Q: What does Boltzmann equation in r²SCAN give for Y₅AuTe₄ [I4/m]?
A: The relative coherence contribution to the lattice thermal conductivity at room temperature (BTE, r2SCAN) is 3.17 % and the mean fractional phonon linewidth at room temperature from r²SCAN Boltzmann transport calculations is 0.99 %.

Task: estimate the Boltzmann equation in r²SCAN result for CeHf$_{7}$O$_{16}$ [P1, #1].
Answer: relative coherence contribution to the lattice thermal conductivity at room temperature (BTE, r2SCAN) 10.89 %, max/min LTC anisotropy at room temperature (DFT-r2SCAN + BTE) 1.20, r2SCAN BTE phonon thermal conductivity κ$_{ph}$ in the direction of poorest heat conduction at room temperature 5.37 W/(m·K), mean fractional phonon linewidth at room temperature from r²SCAN Boltzmann transport calculations 2.06 % and average lattice thermal conductivity at room temperature (r2SCAN) 5.9 W/(m·K)

Task: estimate the Boltzmann equation in r²SCAN result for NaNiIO$_{6}$ [P312, #149].
Answer: relative coherence contribution to the lattice thermal conductivity at room temperature (BTE, r2SCAN) 1.26 %, max/min LTC anisotropy at room temperature (DFT-r2SCAN + BTE) 11.73, r2SCAN BTE phonon thermal conductivity κ$_{ph}$ in the direction of poorest heat conduction at room temperature 1.60 W/(m·K), mean fractional phonon linewidth at room temperature from r²SCAN Boltzmann transport calculations 1.05 %, κ$_{l}$,avg (300 K, phonon BTE, r2SCAN) 13.05 W/(m·K) and average lattice thermal conductivity at room temperature for a grain size of 20 nm (r2SCAN) 4.72 W/(m·K)

Task: estimate the Boltzmann equation in r²SCAN result for Ca2ZnO3 [Cmc21].
Answer: relative coherence contribution to the lattice thermal conductivity at room temperature (BTE, r2SCAN) 3.17 %, max/min LTC anisotropy at room temperature (DFT-r2SCAN + BTE) 2.27, r2SCAN BTE phonon thermal conductivity κ$_{ph}$ in the direction of poorest heat conduction at room temperature 7.82 W/(m·K), mean fractional phonon linewidth at room temperature from r²SCAN Boltzmann transport calculations 2.07 % and average lattice thermal conductivity at room temperature (r2SCAN) 11.5 W/(m·K)

Task: estimate the Boltzmann equation in r²SCAN result for InGaTe$_{3}$ [Cc, #9].
Answer: relative coherence contribution to the lattice thermal conductivity at room temperature (BTE, r2SCAN) 3.20 %, max/min LTC anisotropy at room temperature (DFT-r2SCAN + BTE) 1.52, minimum over directions of the r2SCAN lattice thermal conductivity (LTC) at room temperature 1.49 W/(m·K), mean fractional phonon linewidth at room temperature from r²SCAN Boltzmann transport calculations 1.56 % and κ$_{l}$,avg (300 K, phonon BTE, r2SCAN) 1.89 W/(m·K)

Q: What does Boltzmann equation in r²SCAN+rVV10 give for RbAgHfTe3 [P21/m]?
A: The relative coherence contribution to the lattice thermal conductivity at room temperature (BTE, r2SCAN) is 10.15 %, the max/min LTC anisotropy at room temperature (DFT-r2SCAN + BTE) is 3.40, the r2SCAN BTE phonon thermal conductivity κ$_{ph}$ in the direction of poorest heat conduction at room temperature is 0.48 W/(m·K), the mean fractional phonon linewidth at room temperature from r²SCAN Boltzmann transport calculations is 3.78 % and the κ$_{l}$,avg (300 K, phonon BTE, r2SCAN) is 1.06 W/(m·K).

Q: What does Boltzmann equation in r²SCAN give for chalcopyrite CdSiAs$_{2}$ [I$\bar{4}$2d, #122]?
A: The relative coherence contribution to the lattice thermal conductivity at room temperature (BTE, r2SCAN) is 1.52 %, the κ$_{L}$,max/κ$_{L}$,min (r2SCAN, 300 K) is 1.11, the minimum over directions of the r2SCAN lattice thermal conductivity (LTC) at room temperature is 7.14 W/(m·K), the r2SCAN average phonon linewidth-to-frequency ratio at room temperature is 1.0 % and the κ$_{l}$,avg (300 K, phonon BTE, r2SCAN) is 7.66 W/(m·K).

Q: What does Boltzmann equation in r²SCAN give for In$_{2}$AlN$_{3}$ [Cmc2$_{1}$, #36]?
A: The relative coherence contribution to the lattice thermal conductivity at room temperature (BTE, r2SCAN) is 0.00 %, the max/min LTC anisotropy at room temperature (DFT-r2SCAN + BTE) is 1.17, the r2SCAN BTE phonon thermal conductivity κ$_{ph}$ in the direction of poorest heat conduction at room temperature is 44.94 W/(m·K), the r2SCAN average phonon linewidth-to-frequency ratio at room temperature is 0.4 % and the average lattice thermal conductivity at room temperature (r2SCAN) is 49.53 W/(m·K).

Q: What does Boltzmann equation in r²SCAN give for ZnAlAsS [R3m, #160]?
A: The relative coherence contribution to the lattice thermal conductivity at room temperature (BTE, r2SCAN) is 0.56 %, the max/min LTC anisotropy at room temperature (DFT-r2SCAN + BTE) is 1.00, the r2SCAN BTE phonon thermal conductivity κ$_{ph}$ in the direction of poorest heat conduction at room temperature is 17.53 W/(m·K), the mean fractional phonon linewidth at room temperature from r²SCAN Boltzmann transport calculations is 0.99 % and the average lattice thermal conductivity at room temperature (r2SCAN) is 17.5 W/(m·K).

Task: estimate the Boltzmann equation in r²SCAN result for Zn3BeS4 [R3m].
Answer: relative coherence contribution to the lattice thermal conductivity at room temperature (BTE, r2SCAN) 1.81 %, max/min LTC anisotropy at room temperature (DFT-r2SCAN + BTE) 1.14, minimum over directions of the r2SCAN lattice thermal conductivity (LTC) at room temperature 16.9 W/(m·K), mean fractional phonon linewidth at room temperature from r²SCAN Boltzmann transport calculations 1.16 % and κ$_{l}$,avg (300 K, phonon BTE, r2SCAN) 18.48 W/(m·K)

Task: estimate the Boltzmann equation in r²SCAN result for rhombohedral LaWN$_{3}$.
Answer: relative coherence contribution to the lattice thermal conductivity at room temperature (BTE, r2SCAN) 6.53 %, max/min LTC anisotropy at room temperature (DFT-r2SCAN + BTE) 1.13, r2SCAN BTE phonon thermal conductivity κ$_{ph}$ in the direction of poorest heat conduction at room temperature 6.93 W/(m·K), mean fractional phonon linewidth at room temperature from r²SCAN Boltzmann transport calculations 1.85 % and average lattice thermal conductivity at room temperature (r2SCAN) 7.53 W/(m·K)

Task: estimate the Boltzmann equation in r²SCAN result for ordered Cd$_{0.8}$Zn$_{0.2}$O [R3m, #160].
Answer: relative coherence contribution to the lattice thermal conductivity at room temperature (BTE, r2SCAN) 3.53 %, max/min LTC anisotropy at room temperature (DFT-r2SCAN + BTE) 1.73, r2SCAN BTE phonon thermal conductivity κ$_{ph}$ in the direction of poorest heat conduction at room temperature 4.41 W/(m·K), mean fractional phonon linewidth at room temperature from r²SCAN Boltzmann transport calculations 2.33 % and average lattice thermal conductivity at room temperature (r2SCAN) 6.55 W/(m·K)

Task: estimate the Boltzmann equation in r²SCAN+rVV10 result for SrZn2P2 [P-3m1].
Answer: relative coherence contribution to the lattice thermal conductivity at room temperature (BTE, r2SCAN) 1.24 %, max/min LTC anisotropy at room temperature (DFT-r2SCAN + BTE) 1.56, r2SCAN BTE phonon thermal conductivity κ$_{ph}$ in the direction of poorest heat conduction at room temperature 6.56 W/(m·K), mean fractional phonon linewidth at room temperature from r²SCAN Boltzmann transport calculations 1.97 % and r²SCAN+rVV10 κ$_{l}$,avg at room temperature 9.02 W/(m·K)

Task: estimate the Boltzmann equation in r²SCAN result for stannite-type CuZn$_{2}$InSe$_{4}$.
Answer: relative coherence contribution to the lattice thermal conductivity at room temperature (BTE, r2SCAN) 1.75 %, max/min LTC anisotropy at room temperature (DFT-r2SCAN + BTE) 1.01, r2SCAN BTE phonon thermal conductivity κ$_{ph}$ in the direction of poorest heat conduction at room temperature 8.23 W/(m·K), mean fractional phonon linewidth at room temperature from r²SCAN Boltzmann transport calculations 1.83 % and average lattice thermal conductivity at room temperature (r2SCAN) 8.2 W/(m·K)

Task: estimate the Boltzmann equation in r²SCAN+rVV10 result for ordered PbTe$_{0.5}$Se$_{0.5}$ [R$\bar{3}$m, #166].
Answer: relative coherence contribution to the lattice thermal conductivity at room temperature (BTE, r2SCAN) 18.00 %, max/min LTC anisotropy at room temperature (DFT-r2SCAN + BTE) 1.13, r2SCAN BTE phonon thermal conductivity κ$_{ph}$ in the direction of poorest heat conduction at room temperature 1.12 W/(m·K), mean fractional phonon linewidth at room temperature from r²SCAN Boltzmann transport calculations 8.00 % and κ$_{l}$,avg (300 K, phonon BTE, r2SCAN) 1.17 W/(m·K)
In the lab, PbTe0.5Se0.5 (alloy, Fm-3m) shows a thermal conductivity of 0.88 W/(m K) (295 K, less the electrons' part).

Task: estimate the Boltzmann equation in r²SCAN result for BaSb$_{2}$O$_{6}$ [P$\bar{3}$1m, #162].
Answer: relative coherence contribution to the lattice thermal conductivity at room temperature (BTE, r2SCAN) 2.26 %, κ$_{L}$,max/κ$_{L}$,min (r2SCAN, 300 K) 2.61, minimum over directions of the r2SCAN lattice thermal conductivity (LTC) at room temperature 4.03 W/(m·K), r2SCAN average phonon linewidth-to-frequency ratio at room temperature 0.9 % and κ$_{l}$,avg (300 K, phonon BTE, r2SCAN) 8.37 W/(m·K)